* SrB2O4 [Cc]: r²SCAN valence-band separation E_v1 − E_v2 0.14 eV
* MnAgAu6 [Amm2]: r²SCAN V_zz at the Mn nucleus 1.48 ×10²¹ V/m², EFG asymmetry (Mn) 0.64, unsigned quadrupole coupling constant (QCC) of Mn 11.8 MHz, frequency of the uppermost Mn NQR line 3.32 MHz, V_zz at the Ag nucleus 4.51 ×10²¹ V/m², EFG asymmetry (Ag) 0.03
* Sr2MnPd3Sn4 [P-4m2]: r²SCAN shortest Pd–Sn distance 2.70 Å, shortest Mn–Sn distance 2.72 Å, shortest Sr–Sn distance 3.49 Å
* Sr3Zn3In2 [Cmcm]: r²SCAN shortest Zn–Zn bond length 2.71 Å, shortest Zn–In distance 2.79 Å, shortest Sr–Zn distance 3.28 Å
* Tl4TeSe2 [Cmcm]: r2SCAN+rVV10 optical reflectivity R at 450 nm 35 %, optical reflectivity R at 550 nm 33 %, optical reflectivity R at 633 nm 35 %, optical reflectivity R at 650 nm 37 %
* ZnIn2Se4 [R3m]: r2SCAN+rVV10 computed direct gap E_g^dir 0.32 eV [measured: ZnIn2Se4 (alloy, I-42m): smallest direct gap = 1.82 eV]
* KNa2CoO4 [I-42m]: r2SCAN+U m_e* 26.00 m0
* AuSnS2 [R-3m]: r2SCAN+rVV10 average Bader volume per Au atom 31.9 Å3, average Bader volume per Sn atom 18.4 Å3, average Bader volume per S atom 25.6 Å3
* Ba2Pd4Si3 [Cmce]: r²SCAN absorptive part of the interband relative permittivity at 3 eV 8.7, absorptive part of the interband relative permittivity at 5 eV 7.7
* La2CoAl4Ge2 [I4/mmm]: r²SCAN magnetic polarization J 0.057 T, spin polarization at E_F 12 %
* TiTaF [Cm]: r2SCAN+rVV10 real permittivity ε′ at 633 nm 4.0, Im(ε) at 633 nm 15
* NiIn2S4 [Imma]: r²SCAN m_e* 0.35 m0